First-principles data

Crystal	Symmetry	Case	Method	Remark	Result	observed
VHf3S4Se4	No. 164	-	DFT-PBE	-	density of states within about 0.4 eV of the Fermi energy 0.257 states/eV per atom; near-EF spin polarization 58.59 %; maximum site-projected spin moment 1.564 Bohr magnetons	-
Ga5P3As2	No. 160	-	DFT-PBEsol	-	volume per atom 21 Å3/atom	-
TaSi4C5	No. 156	ε_biax = +1.5% in the (0001) plane	GFN1-xTB (tight binding)	-	density of states within about 0.2 eV of the Fermi energy 0.333 states/eV per atom; E_strain 6.354 meV/atom; mean in-plane stress (negative in compression) 5.856 GPa	-
SnSi5C6	No. 156	-	DFT-PBE	-	elastic stiffness constant C13 53.46 GPa; elastic stiffness constant C33 485.9 GPa; elastic stiffness constant C44 128.1 GPa; polycrystalline Poisson's ratio ν (Hill average) 0.181; theoretical Vickers hardness (Hv, empirical model) 23.44 GPa; polycrystalline longitudinal sound velocity 9.964 km/s	-
TaPV2O10	No. 75	-	SevenNet-l3i5 (machine-learned potential)	-	volume per atom 13 Å3/atom	-
HfSiC2	No. 160	-	DFT-r2SCAN	-	computed min. direct gap 1.576 eV	-
Ti3TaCo12 intermetallic	No. 166	ε_biax = +2.4% in the (0001) plane	DFT-r2SCAN	-	computed energy band gap 0.0 eV	-
Sn2Ge2SeTe3	No. 8	uniaxially strained by -1.5% along [001]	PET-OMat-S (machine-learned potential)	-	volume per atom 29 Å3/atom	-
Mg3FeTe4 (magnesium iron telluride)	No. 115	ε_biax = +3.6% in the (110) plane	DFT (LDA)	-	maximum site-projected spin moment 2.748 Bohr magnetons; E_strain 8.104 meV/atom; mean in-plane stress (negative in compression) 1.162 GPa	-
Pt2Ge	Pnma	on the lattice of Co2Ge	DFT-PBE	-	computed energy band gap 0.0 eV	-
InGaSb2 (indium gallium antimonide)	No. 8	ordered, space group Cm, 56% unlike pairs	r2SCANh	doubtful: it includes the strain energy of another functional's geometry	configurational energy relative to the ordered Cm structure containing 39% unlike pairs -2.814 meV/atom	-
PtAu intermetallic	No. 123	ε_biax = -1% in the (110) plane	EAM (force field)	-	volume per atom 17 Å3/atom	-
Al2PBr	No. 187	-	rev-vdW-DF2	-	volume per atom 26 Å3/atom	-
TlNiSnO4 (thallium nickel tin oxide)	No. 164	-	PBE+U	-	magnetic moment per atom 0.0 μB/atom	-
CoSe	P63/mmc	+1.5% uniaxial strain along [0001], other dimensions held	DFT (LDA)	doubtful	⟨vF⟩ 3.173 10⁵ m/s	-
Ge2Si	No. 119	ε_biax = +1% in the (110) plane	GLLB-SC	-	mh* (harmonic average over directions) 0.118 m₀	-
HfPt7Si8 (hafnium platinum silicide)	No. 6	-	SCAN	-	density of states within about 0.4 eV of the Fermi energy 0.331 states/eV per atom	-
VSnSe4	P-3m1	-	PBE+D3(BJ)	-	density of states within about 0.2 eV of the Fermi energy 0.432 states/eV per atom; near-EF spin polarization 69.43 %; modulus of rigidity (Hill average) 18.70 GPa; E_Hill 48.81 GPa; elastic stiffness constant C11 98.64 GPa; elastic stiffness constant C12 36.83 GPa	-
MgSnO2 (magnesium tin oxide)	No. 160	-	DFT-PBE	-	ΔHf -1.7 eV/atom	-
PbSn intermetallic	No. 221	-	DFT (LDA)	-	volume per atom 28 Å3/atom	-
MnBi2Te4 (manganese bismuth telluride)	-	nanosheet, ε_biax = -0.8% in plane	PBE+U	-	maximum site-projected spin moment 4.492 Bohr magnetons	-
cadmium diiodide (CdI2)	-	nanosheet	DFT-r2SCAN	-	mean in-plane stiffness (2D Young's modulus) 24.43 N/m	-
PAsO4	No. 62	ε_biax = -2% in the (100) plane	rev-vdW-DF2	-	volume per atom 12 Å3/atom	unstrained PAsO4 (Pnma): volume = 12.71 Å³/atom (diffraction)
TaSi5C6	P3m1	-	GFN1-xTB (tight binding)	-	volume per atom 12 Å3/atom	-